Q: What does r2SCAN meta-GGA give for zinc-blende ZnS?
A: The mean atomic volume is 19.6 Å^3/atom.
Experimentally, it has a volume of 20.51 Å³/atom (diffraction).

Q: What does PET-OMAD-S (machine-learned potential) give for HfSi4C5 (space group P3m1)?
A: The mean atomic volume is 11.4 Å^3/atom.

Task: estimate the GGA-PBE result for trigonal indium aluminum arsenide In2AlAs3 (space group P3m1, trigonal).
Answer: mean atomic volume 27.7 Å^3/atom

Task: estimate the GGA-PBEsol result for orthorhombic hafnium vanadium oxide HfV3O8 (space group Pmmm, orthorhombic).
Answer: mean atomic volume 10.4 Å^3/atom

Q: What does GGA-PBE give for orthorhombic calcium sulfide CaS3 (space group Pmm2, orthorhombic)?
A: The mean atomic volume is 22.0 Å^3/atom.

Task: estimate the GGA-PBE result for NiCu8Sn3 (space group I-4m2).
Answer: mean atomic volume 14.8 Å^3/atom

Q: What does PET-OMAD-S+D3(BJ) (machine-learned potential) give for tetragonal indium aluminum phosphide InAlP2 (space group P-4m2, tetragonal) (under uniaxial strain of -0.5% in the [110] direction)?
A: The mean atomic volume is 22.1 Å^3/atom.

Task: estimate the GGA-PBE result for ZrTa3Si4 (space group Pmm2).
Answer: mean atomic volume 16.6 Å^3/atom

Task: estimate the SevenNet-l3i5 (machine-learned potential) result for tetragonal gallium aluminum phosphide GaAlP2 (space group P-4m2, tetragonal) ((001) plane strained biaxially by +0.5%).
Answer: mean atomic volume 20.9 Å^3/atom

Q: What does r2SCAN meta-GGA give for WTeMo2O12 (space group P4) (-2.25% biaxial strain in the (100) plane)?
A: The mean atomic volume is 12.7 Å^3/atom.

Q: What does MACE-MPA-0 (machine-learned potential) give for monoclinic magnesium zinc oxide MgZn2O3 (space group Cc, monoclinic)?
A: The mean atomic volume is 12.3 Å^3/atom.

Q: What does MACE-MPA-0 (machine-learned potential) give for cubic Laves phase ZrV2 ((001) plane strained biaxially by -2.4%)?
A: The mean atomic volume is 16.3 Å^3/atom.
Measurements on unstrained ZrV2 (Fd-3m) find a volume of 17.23 Å³/atom (diffraction).

Q: What does PET-MAD-S 1.6 (machine-learned potential) give for Au4Ga4Se6TeS (space group Amm2)?
A: The mean atomic volume is 36.2 Å^3/atom.

Task: estimate the rev-vdW-DF2 result for rhombohedral PbGeP2 (space group R3m, rhombohedral).
Answer: mean atomic volume 27.8 Å^3/atom

Q: What does r2SCAN meta-GGA give for RbBiTe2 (space group P63/mmc)?
A: The mean atomic volume is 39.2 Å^3/atom.

Task: estimate the GGA-PBE result for tetragonal PbGeSi4N8 (space group I-4, tetragonal).
Answer: mean atomic volume 11.3 Å^3/atom

Q: What does rev-vdW-DF2 give for trigonal Sn4C3Ge (space group P3m1, trigonal)?
A: The mean atomic volume is 19.0 Å^3/atom.

Q: What does PET-MAD-S 1.6 (machine-learned potential) give for wurtzite AlN (space group P63mc) (-2.4% uniaxial strain along [11-20])?
A: The mean atomic volume is 10.3 Å^3/atom.
In the lab, unstrained AlN (P63mc) shows a volume of 10.43 Å³/atom (diffraction).

Q: What does GGA-PBE give for trigonal yttrium lutetium oxide YLuO3 (space group P3m1, trigonal) (P3m1 ordering, 17% unlike pairs)?
A: The mean atomic volume is 13.4 Å^3/atom.

Q: What does PET-OMat-S (machine-learned potential) give for PdNi3GeSi3 (space group Pm)?
A: The mean atomic volume is 13.3 Å^3/atom.

Q: What does GGA-PBEsol give for cubic SiFe2Al (space group Fm-3m, cubic)?
A: The mean atomic volume is 10.7 Å^3/atom.

Task: estimate the GGA-PBEsol result for alpha-PbF2 (space group Pnma, orthorhombic).
Answer: mean atomic volume 15.7 Å^3/atom
In experiments on it, the volume is 16.01 Å³/atom (diffraction).

Q: What does r2SCAN+rVV10 give for wurtzite InN (space group P63mc)?
A: The mean atomic volume is 15.5 Å^3/atom.
In the lab, it shows a volume of 15.39 Å³/atom (diffraction).

Q: What does r2SCAN meta-GGA give for monoclinic Ta3VN4O4 (space group Cm, monoclinic) (under uniaxial strain of +3% in the [010] direction)?
A: The mean atomic volume is 13.2 Å^3/atom.